First-principles data

Calculations on Na2TaNbO6 (R3) (-1.5% biaxial strain in the (0001) plane) with PET-OMat-S (machine-learned potential) yield a wavenumber of the lowest-lying optical phonon at the Brillouin zone centre (negative if imaginary) of 131.9 1/cm. With PBE+D3, we obtain for Cd3HgS3Se (Pm) (-1.5% uniaxial strain along [001]) a V/N of 26 Å³ per atom. Calculations on a two-dimensional (2D) nanosheet of germanium selenide with r2SCAN+rVV10 yield a hole eff. mass (directional harmonic avg.) of 0.106 m_e. Calculations on InGaBi2Se6 (P-6m2) with MACE-MPA-0 (machine-learned potential) yield a VRH shear modulus G of 9.08 GPa, a polycrystalline Young's modulus (Hill) of 25.61 GPa, an elastic stiffness coefficient c11 of 57.21 GPa, an elastic stiffness coefficient c12 of 51.99 GPa, an elastic stiffness coefficient c13 of 35.89 GPa and an elastic stiffness coefficient c33 of 68.05 GPa. With PET-MAD-S 1.6 (machine-learned potential), we obtain for Zn3Mg3S5Se (P3m1) a formation energy of -1.3 eV atom⁻¹. Calculations on SnWO5 (I4mm) with SCAN yield a V/N of 18 Å³ per atom. With B3LYP, we obtain for HfO2 (Pca21) a theoretical minimum direct band gap of 6.695 eV. As measured, HfO2 (phase not stated) has a smallest direct gap of 5.9 eV. Calculations on CaTiO3 (Amm2) with DFT-PBEsol yield an E − E(P4mm) of 4.84 meV/atom. With PET-OMat-S (machine-learned potential), we obtain for europium(II) hydride (Fm-3m) a V/N of 15 Å³ per atom. Experimentally, EuH2 (Pnma) has a volume of 14.20 Å³/atom (diffraction). Calculations on SnCdCu2O4 (C2/m) (-1.2% (100) biaxial strain) with DFT-PBEsol yield a V/N of 14 Å³ per atom. With DFT-PBE, we obtain for ordered InP0.875As0.125 (Cm) (-2% (010) biaxial strain) a conduction-band effective mass of 0.04 m_e. Calculations on Sc2Ge2S5 (P-3m1) with GW (G₀W₀@PBE) yield a theoretical VBM–CBM gap of 1.3 eV. With DFT-PBE, we obtain for TlI-type tin monosulfide (remark: doubtful: it includes the strain energy of another functional's geometry) a formation energy of -0.4 eV atom⁻¹. In experiments on SnS (Pnma), the formation enthalpy is -100 kJ/mol, or -0.518 eV/atom (298 K). With MS2, we obtain for PbSiCTe (R3m) (remark: doubtful: it includes the strain energy of another functional's geometry) a formation energy of 0.7 eV atom⁻¹. Calculations on BiCu (Fm-3m) with DFT-PBEsol yield a density of states within about 0.2 eV of the Fermi energy of 0.454 states/eV per atom and an average vF of 12.06 10⁵ m/s. With DFT (LDA), we obtain for MoHfV2Se8 (Cmmm) (remark: doubtful: it includes the strain energy of another functional's geometry) a formation energy of -0.6 eV atom⁻¹. Calculations on IrPd2NiGe2 (P-4m2) (+2.4% uniaxial strain along [100], other dimensions held) with DFT-PBE yield a density of states within about 0.2 eV of the Fermi energy of 0.424 states/eV per atom, an energy difference ΔE with respect to the unstrained lattice of 5.284 meV/atom and a σ (uniaxial, tension positive) of 4.628 GPa. With DFT-PBE, we obtain for InSc3Y3N7 (R3m) (+3% [0001] uniaxial strain, lateral dimensions fixed) an energy difference ΔE with respect to the unstrained lattice of 12.21 meV/atom and a σ (uniaxial, tension positive) of 10.06 GPa. With DFT-PBE, we obtain for GaLi3K2O4 (P21/c) (+1.6% (001) biaxial strain) a V/N of 13 Å³ per atom. Calculations on NiCo3Si8 (C2/m) (+0.5% (001) biaxial strain) with GFN1-xTB (tight binding) yield a V/N of 14 Å³ per atom. Calculations on Co3Fe (P4/mmm) (-1% (001) biaxial strain) with DFT-PBEsol yield a V/N of 11 Å³ per atom. Calculations on GaIn5As2P4 (P1) (-3% [010] uniaxial strain) with MACE-MPA-0+D3(BJ) (machine-learned potential) yield an energy difference ΔE with respect to the unstrained lattice of 5.520 meV/atom and a σ (uniaxial, tension positive) of -2.261 GPa. With optB88-vdW, we obtain for Ge2Pb5C5 (P3m1) (external pressure of 1 GPa) a density of states within about 0.4 eV of the Fermi energy of 0.339 states/eV per atom. With DFT-PBEsol, we obtain for NiFeMn (I4mm) (-1.5% (001) biaxial strain) (remark: doubtful) a V/N of 10 Å³ per atom.